First-principles data

Ti3Pd4NiSi8 [No. 6] by PET-OMat-S (machine-learned potential) → enthalpy of formation -0.44 eV per atom
Hf3CrC2N2 [No. 99], (001) in-plane biaxial strain of +1% by PBE (remark: doubtful) → ΔE vs. the undeformed cell 3.795 meV atom⁻¹
Co [Fm-3m] by PBEsol → B0 239 GPa; vs expt.: bulk modulus 182 GPa (300 K)
Ge2Sb2Te5 (GST) [No. 8], +3.6% biaxial (100) strain at constant perpendicular cell length by LAK → calculated band-gap energy 0.00 eV; vs expt.: unstrained Ge2Sb2Te5 (phase not stated): optical gap 0.5 eV (polycrystal, optical absorption)
TaNi3Cu3Ga [No. 47], ε_[100] = -1.6%, uniaxial by PBE+SOC → electronic density of states near the Fermi level (within about 0.2 eV) 1.026 states/eV per atom
Bi3SbSe6, nanosheet by PW91 (remark: doubtful) → EA 4.98 eV
CuZn5O6 [No. 156] by PBEsol → enthalpy of formation -1.28 eV per atom
Sn4S5Se2Te [Cm], +0.75% biaxial strain in the (001) plane by rSCAN → calculated band-gap energy 0.37 eV
RbAgBrI [No. 160] by PBE+D3(BJ) → calculated minimum direct band gap 2.374 eV
Hf2ZrNiSi4 [No. 6] by MACE-MPA-0 (machine-learned potential) → G_VRH 58.56 GPa, E_VRH 153.8 GPa, Voigt-Reuss-Hill Poisson ratio ν_VRH 0.313, aggregate compressional wave velocity VP 5.211 km s⁻¹, isotropic aggregate VS 2.720 km s⁻¹, elastic Debye temperature θD 357.8 K
TaZrTi2O8 [No. 35] by r2SCAN (remark: doubtful: it includes the strain energy of another functional's geometry) → enthalpy of formation -3.35 eV per atom
Nb2CAs [No. 26], 4.5 GPa by r2SCAN+rVV10 → electronic density of states near the Fermi level (within about 0.2 eV) 0.390 states/eV per atom
Cd2Sn4S3Se3 [No. 10], (100) in-plane biaxial strain of +2% by PET-OMAD-S (machine-learned potential) → mean atomic volume 24.1 Å^3/atom
Pt2Cu3 [No. 166] by MEAM (force field) → B0 190 GPa
BiInMn2O6 [R3] by PBE+U → magnetic moment per atom 0.80 μB per atom
PdZnP4 [Pc] by PBEsol → calculated minimum direct band gap 0.816 eV
SnSiGe2 [No. 160], (0001) in-plane biaxial strain of +2.4% by GFN1-xTB (tight binding) → ΔE vs. the undeformed cell 10.05 meV atom⁻¹, average in-plane stress (tensile positive) 2.571 GPa
Sc3Co2Ge3 [No. 63], (001) in-plane biaxial strain of -2% by PBEsol → mean atomic volume 15.6 Å^3/atom; vs expt.: unstrained Sc3Co2Ge3 (Cmcm): volume 16.76 Å³/atom (diffraction)
AlB5As6 [No. 189] by GFN1-xTB (tight binding) → electronic density of states near the Fermi level (within about 0.4 eV) 0.095 states/eV per atom
NaMg4Sc [No. 216], ε_[111] = -2.4%, uniaxial by PBEsol → mean atomic volume 24.3 Å^3/atom
Hf2ZrNbTe8 [No. 164] by r2SCAN (remark: doubtful: it includes the strain energy of another functional's geometry) → enthalpy of formation -0.82 eV per atom
ZrTiO4 [C2/m], +2.4% uniaxial strain along [010] by MACE-MPA-0+D3(BJ) (machine-learned potential) → mean atomic volume 13.8 Å^3/atom
zincblende SiSn by WC → enthalpy of formation 0.14 eV per atom
Mn3Co3Ni4 [No. 99] by MACE-MPA-0 (machine-learned potential) → G_VRH 87.32 GPa, E_VRH 213.6 GPa, single-crystal elastic constant C11 244.6 GPa, single-crystal elastic constant C12 2.30 GPa, single-crystal elastic constant C13 112.6 GPa, single-crystal elastic constant C33 264.7 GPa